{"compound": "AuP10", "space_group": "P-1, triclinic", "method": "r2SCAN+rVV10", "electron effective mass parallel to the layers [m_0]": 0.73, "density-of-states mass of conduction electrons [m_0]": 1.9, "effective DOS N_c (T = 300 K) [cm^-3]": 6.8e+19, "energy difference between the first and second conduction bands [eV]": 0.03, "hole effective mass m_p* [m_0]": 1.4, "in-plane hole mass [m_0]": 1.3}
{"compound": "AcK2LaTe4", "space_group": "P2/m, monoclinic", "method": "r2SCAN+rVV10", "cell volume per atom [Å³ per atom]": 39.6}
{"compound": "RbLiPb2Br6", "space_group": "R3", "method": "r2SCAN+rVV10", "calculated direct gap E_g,dir with spin-orbit coupling included [eV]": 2.17}
{"compound": "Ba2O7V2", "space_group": "C2/m, monoclinic", "method": "DFT-r2SCAN", "electron effective mass m* [m_0]": 3.70}
{"compound": "BiP2S7Tl2", "space_group": "C2/c, monoclinic", "method": "r2SCAN+rVV10", "cell volume per atom [Å³ per atom]": 25.4, "measured": "volume = 25.30 Å³/atom (175 K, diffraction)"}
{"compound": "LaCoAsN", "space_group": "P4/nmm", "method": "DFT-r2SCAN", "La 5d contribution to N(E_F) in states per eV per La atom": 0.34, "La 4f contribution to N(E_F) in states per eV per La atom": 0.078, "Co 3d contribution to N(E_F) in states per eV per Co atom": 0.74, "As 4s contribution to N(E_F) in states per eV per As atom": 0.025, "As 4p contribution to N(E_F) in states per eV per As atom": 0.18, "N 2p contribution to N(E_F) in states per eV per N atom": 0.097}
{"compound": "ClH2STl", "space_group": "Pmma, orthorhombic", "method": "r2SCAN+rVV10", "V_zz(S) [×10²¹ V/m²]": -19.0, "η_Q(S)": 0.70, "unsigned quadrupole coupling constant (QCC) of S [MHz]": 31.8, "S NQR frequency ν_NQR (highest line) [MHz]": 17.2, "V_zz(Cl) [×10²¹ V/m²]": -1.68, "η_Q(Cl)": 0.46}
{"compound": "C26H22O10", "space_group": "P-1, triclinic", "method": "r2SCAN+rVV10", "electron occupation of the 2p subshell per carbon atom": 2.6, "carbon 2p band centre (filled states only, valence band top at zero) [eV]": -4.65, "electron occupation of the 1s subshell per hydrogen atom": 0.6, "hydrogen 1s band centre (filled states only, valence band top at zero) [eV]": -5.56, "electron occupation of the 2p subshell per oxygen atom": 4.6, "oxygen 2p band centre (filled states only, valence band top at zero) [eV]": -4.02}
{"compound": "Ca2Rh3IrSi4", "space_group": "P-4m2", "method": "DFT-r2SCAN", "⟨q_Bader⟩(Ca) [e]": 1.42, "⟨q_Bader⟩(Rh) [e]": -1.31, "⟨q_Bader⟩(Ir) [e]": -1.69, "⟨q_Bader⟩(Si) [e]": 0.70}
{"compound": "Ge3Mg2Y2", "space_group": "C2/m, monoclinic", "method": "DFT-r2SCAN", "electronic density of states at the Fermi level N(E_F) [per eV per atom]": 0.36}
{"compound": "Nb2Pd8Ta", "space_group": "C2/m, monoclinic", "method": "DFT-r2SCAN", "cell volume per atom [Å³ per atom]": 15.5}
{"compound": "Ac2BrIr", "space_group": "R-3m, rhombohedral", "method": "r2SCAN+rVV10", "shortest Ac–Ir bond length [Å]": 2.96, "shortest Ac–Br bond length [Å]": 3.51}
{"compound": "Fe2Sb3Te", "space_group": "Pm", "method": "DFT-r2SCAN", "magnetic moment per atom [μB per atom]": 0.01}
{"compound": "Ca2Ni3RhSn4", "space_group": "P-4m2, tetragonal", "method": "DFT-r2SCAN", "ρλ along the worst axis [×10⁻¹⁶ Ω m²]": 31.3, "spin polarization of the current [%]": 11}
{"compound": "Cr2V3W", "space_group": "P4/mmm, tetragonal", "method": "DFT-r2SCAN", "remark": "metallic, and in good metals electrons carry most of the heat", "B/G": 2.34, "P-wave velocity V_P [km/s]": 5.26, "v_t [km/s]": 2.74, "Debye-averaged speed of sound [km/s]": 3.07, "Debye temperature [K]": 385, "amorphous limit of the lattice thermal conductivity [W/mK]": 1.1}
{"compound": "CsEuS2", "space_group": "P6_3/mmc, hexagonal", "method": "r2SCAN+rVV10", "imaginary part of the dielectric constant due to interband transitions at 3 eV": 0.77, "imaginary part of the dielectric constant due to interband transitions at 5 eV": 3.8}
{"compound": "La2Se5U", "space_group": "Pnma, orthorhombic", "method": "r2SCAN+rVV10", "electron occupation of the 4p subshell per selenium atom": 4.5, "selenium 4p band centre (filled states only, valence band top at zero) [eV]": -2.76}
{"compound": "Au3C3Ta4V2", "space_group": "C2/c, monoclinic", "method": "DFT-r2SCAN", "electronic density of states at the Fermi level N(E_F) [per eV per atom]": 0.59}
{"compound": "BiSc2Te", "space_group": "Pbcm, orthorhombic", "method": "r2SCAN+rVV10", "elastic shear modulus [GPa]": 40.5, "E [GPa]": 101, "Poisson's ratio": 0.25, "mass density [g/cc]": 6.71, "bulk modulus under hydrostatic loading [GPa]": 66.3, "universal anisotropy": 0.63}
{"compound": "Al12Ca", "space_group": "I4/mmm, tetragonal", "method": "DFT-r2SCAN", "absorption cross section per particle volume (C_abs/V) for a small sphere immersed in water, 400 to 700 nm [μm²/μm³]": 4.2, "absorption cross section per particle volume (C_abs/V) for a small sphere immersed in water, 700 to 1350 nm [μm²/μm³]": 1.3}
{"compound": "CoNi5", "space_group": "P4/mmm, tetragonal", "method": "DFT-r2SCAN", "elastic stiffness C11 [GPa]": 415, "elastic stiffness C12 [GPa]": 86.1, "elastic stiffness C13 [GPa]": 171, "elastic stiffness C33 [GPa]": 320, "elastic stiffness C44 [GPa]": 146, "elastic stiffness C66 [GPa]": 52.4}
{"compound": "CsCu5Se3", "space_group": "Pmma", "method": "r2SCAN + SOC", "SOC-corrected r2SCAN band gap [eV]": 0.37, "measured": "band gap = 1.4 eV (optical absorption)"}
{"compound": "Y4CrGa12", "space_group": "Im-3m", "method": "DFT-r2SCAN", "electron occupation of the 4d subshell per yttrium atom": 2.3, "yttrium 4d band centre (filled states only, Fermi level at zero) [eV]": -2.61, "electron occupation of the 3d subshell per chromium atom": 5.0, "chromium 3d band centre (filled states only, Fermi level at zero) [eV]": -1.99, "electron occupation of the 4s subshell per gallium atom": 1.1, "gallium 4s band centre (filled states only, Fermi level at zero) [eV]": -6.28}
{"compound": "YPt5As", "space_group": "P4/mmm", "method": "DFT-r2SCAN", "DOS(E_F) (with SOC) [per eV per atom]": 0.24}
{"compound": "Br6CrKV", "space_group": "P-31c, trigonal", "method": "DFT-HSE06", "magnitude of the largest Cr magnetic moment within atomic spheres [μB]": 2.97, "magnitude of the largest V magnetic moment within atomic spheres [μB]": 2.57}
{"compound": "Ca3PdSi3", "space_group": "C2/m", "method": "DFT-r2SCAN", "electron occupation of the 4d subshell per palladium atom": 9.4, "palladium 4d band centre (filled states only, Fermi level at zero) [eV]": -3.36, "electron occupation of the 3p subshell per silicon atom": 3.6, "silicon 3p band centre (filled states only, Fermi level at zero) [eV]": -2.40}
{"compound": "CoO4V", "space_group": "C2/m, monoclinic", "method": "DFT-HSE06", "calculated VBM–CBM gap [eV]": 3.27}
{"compound": "K2O4PbSr", "space_group": "P2/m, monoclinic", "method": "DFT-r2SCAN", "hole effective mass m_h* at 7° from the (100) normal [m_0]": 2.5, "hole effective mass along the b axis [m_0]": 2.5, "effective mass of holes at 7° to the c-axis [m_0]": 4.8}
{"compound": "CoB4O7", "space_group": "Cmcm", "method": "r2SCAN+U", "magnetic moment per atom [μB per atom]": 0.00}
{"compound": "CHf2Mg", "space_group": "P6_3/mmc, hexagonal", "method": "DFT-r2SCAN", "imaginary part of the dielectric constant due to interband transitions at 0.5 eV": 28, "imaginary part of the dielectric constant due to interband transitions at 0.75 eV": 17, "imaginary part of the dielectric constant due to interband transitions at 1 eV": 20, "imaginary part of the dielectric constant due to interband transitions at 1.25 eV": 21, "imaginary part of the dielectric constant due to interband transitions at 1.5 eV": 17, "imaginary part of the dielectric constant due to interband transitions at 2 eV": 13}
{"compound": "Au2GaPd3", "space_group": "Cmmm, orthorhombic", "method": "DFT-r2SCAN", "unscreened free-carrier plasma energy ħω_p [eV]": 5.17, "smallest principal Drude plasma energy ħω_p [eV]": 4.10, "−ε_1/ε_2 at 633 nm": 0.40, "total solar absorptance of an opaque surface [%]": 34, "daylight transmittance of a 10 nm film [%]": 28, "hyperbolic bandwidth [eV]": 0.00}
{"compound": "V3Zn4", "space_group": "P2_1/m, monoclinic", "method": "DFT-r2SCAN", "elastic stiffness C11 [GPa]": 209, "elastic stiffness C12 [GPa]": 45.1, "elastic stiffness C13 [GPa]": 95.1, "elastic stiffness C22 [GPa]": 196, "elastic stiffness C23 [GPa]": 96.6, "elastic stiffness C33 [GPa]": 154}